Computed values

Within PET-OMAD-S (machine-learned potential), GaVO4 [I-4m2] (remark: without LO-TO splitting) is found to have a top zone-centre optical mode of 696 cm-1. zinc-blende CdS [F-43m] (at 2 GPa) was studied in LDA, where its volume per atom equals 23.5 Å³ per atom. Experimentally, CdS (F-43m) at ambient pressure has a volume of 24.81 Å³/atom (diffraction). Within PBE, ordered TiTa0.5Nb0.5Co4 [R3m] is found to have a mean density of states in a window of roughly ±0.4 eV centred on EF of 1.473 states/eV per atom. Within PBE, YScAlN3 [P3m1] (+1.5% biaxial strain in the (0001) plane) is found to have an energy relative to the unstrained structure of 6.804 meV per atom and an avg. in-plane stress (+ = tension) of 6.212 GPa. Within HSE06, MgCd2SnO4 [P3m1] (using the MgCd2ZnO4 cell parameters) is found to have a computed band gap of 0.00 eV. Within r²SCAN, MnFeNi6 [Fm-3m] is found to have a volume per atom of 11.0 Å³ per atom. MoCoNiSi6 [I4mm] (+1.5% (001) biaxial strain) was studied in PET-OMAD-S (machine-learned potential), where its energy relative to the unstrained structure equals 3.804 meV per atom and its avg. in-plane stress (+ = tension) equals 2.957 GPa. HfN [P63/mmc] (+2.4% [0001] uniaxial strain) was studied in PW91 (remark: doubtful), where its Fermi-surface average of vF equals 5.068 10⁵ m/s. Within PBEsol+D3, MgO [F-43m] (using the ZnO cell parameters) is found to have a bulk modulus B of 128 GPa. Experiment gives unstrained MgO (periclase, Fm-3m) a bulk modulus of 160.3 GPa. Within WC, calcite-type ScBO3 [R-3c] is found to have a volume per atom of 9.9 Å³ per atom. In experiments on it, the volume is 9.93 Å³/atom (diffraction). GaAs was studied in LDA, where its E_f equals -0.33 eV/atom. Experiment gives it a formation enthalpy of -71 kJ/mol (298 K). CuIn4GaS8 [F-43m] was studied in PET-OMAD-S (machine-learned potential), where its frequency of the lowest Γ-point optical mode (negative values denote imaginary frequencies) equals 39.54 cm-1. Cr2SbTe [P-6m2] (+2.4% biaxial strain in the (0001) plane, other dimensions held) was studied in PBEsol, where its mean density of states in a window of roughly ±0.2 eV centred on EF equals 0.565 states/eV per atom, its Fermi-surface average of vF equals 4.111 10⁵ m/s, its spin polarization near EF equals 31.06 %, its maximum spin magnetic moment on a single atom equals 3.065 μ_B, its energy relative to the unstrained structure equals 11.91 meV per atom and its avg. in-plane stress (+ = tension) equals 3.818 GPa. rock-salt ZnO [Fm-3m] (+3% shear, axes [110] and [001]) was studied in PBE, where its mean nearest-neighbor separation equals 2.169 Å, its shortest center-to-vertex distance in the O coordination polyhedron equals 2.169 Å and its distance from O to its farthest first-shell neighbor equals 2.169 Å. Li2PbNAs [P4/mmm] was studied in MACE-MPA-0 (machine-learned potential), where its E_f equals -0.10 eV/atom. ordered Mg0.5Zn0.5O [P-4m2] (-2% (001) biaxial strain) was studied in PBEsol0, where its computed Eg (direct) equals 4.413 eV. As measured, Mg0.5Zn0.5O (alloy, P63mc) has a band gap of 4.5 eV (film). LiAgIn2Se4 [I-4] was studied in r²SCAN+D3(BJ), where its me* equals 0.16 m₀. Within MACE-MPA-0 (machine-learned potential), Pt2Si [P-62m] is found to have a volume per atom of 14.8 Å³ per atom. As measured, Pt2Si (I4/mmm) has a volume of 15.49 Å³/atom (diffraction). tetrarooseveltite (BiAsO4) (+1% (001) biaxial strain) was studied in AM05, where its directionally averaged hole effective mass (harmonic mean) equals 1.019 m₀. ordered Mo0.25W0.75S1.5Se0.5 [Cm] (+1.6% [001] uniaxial strain) was studied in PET-OMAD-S+D3(BJ) (machine-learned potential), where its energy relative to the unstrained structure equals 2.916 meV per atom and its σ_uniaxial (tensile > 0) equals 3.442 GPa. Within rev-vdW-DF2, SrMgI4 [R-3m] (remark: without LO-TO splitting) is found to have a top zone-centre optical mode of 282 cm-1. CsVMo2O8 [P-3m1] (at 8 GPa) was studied in PW91, where its maximum spin magnetic moment on a single atom equals 1.500 μ_B. Within MACE-MPA-0 (machine-learned potential), NbZrAlN3 [I4mm] is found to have a volume per atom of 10.9 Å³ per atom. A sheet of ZrSSe (+1% biaxial strain in its plane) was studied in optB88-vdW (remark: doubtful), where its ionization potential (IP) equals 6.12 eV. Fe [Fm-3m] was studied in MACE-MPA-0 (machine-learned potential), where its modulus of rigidity (Hill average) equals 75.63 GPa, its Young's modulus (Voigt–Reuss–Hill average) equals 162.4 GPa, its single-crystal elastic constant C11 equals 113.9 GPa, its single-crystal elastic constant C12 equals 38.37 GPa, its single-crystal elastic constant C44 equals 120.0 GPa and its isotropic Poisson ratio (VRH) equals 0.074. In the lab, Fe (Im-3m) shows a Young's modulus of 210 GPa (99% Fe). In the lab, Fe (α bcc, Im-3m) shows a shear modulus of 82 GPa. In the lab, Fe (α, Im-3m) shows a Poisson's ratio of 0.29 (298 K). Sc5Al2N7 [R-3m] was studied in PET-OMAD-S+D3(BJ) (machine-learned potential), where its E_f equals -1.97 eV/atom. Ti4Cr2CN [P-3m1] was studied in PET-OMat-S (machine-learned potential), where its E_f equals -0.52 eV/atom. Within rev-vdW-DF2, AlBN2 [Pmm2] is found to have a computed Eg (direct) of 2.397 eV. Within PBEsol, ordered Ga0.5Al1.5O3 [Cm] (+1.5% (001) biaxial strain) (remark: doubtful) is found to have a directionally averaged hole effective mass (harmonic mean) of 4.463 m₀. Within PBE, In2GaAs3 [Imm2] (remark: without LO-TO splitting) is found to have a top zone-centre optical mode of 235 cm-1. GaPO4 [I-4] was studied in PBE (remark: doubtful), where its directionally averaged hole effective mass (harmonic mean) equals 4.667 m₀. Within PBEsol, hcp Co ((0001)-plane biaxial strain: +2%, cell clamped out of plane) is found to have a mean nearest-neighbor separation of 2.452 Å, a shortest center-to-vertex distance in the Co coordination polyhedron of 2.452 Å and a distance from Co to its farthest first-shell neighbor of 2.504 Å.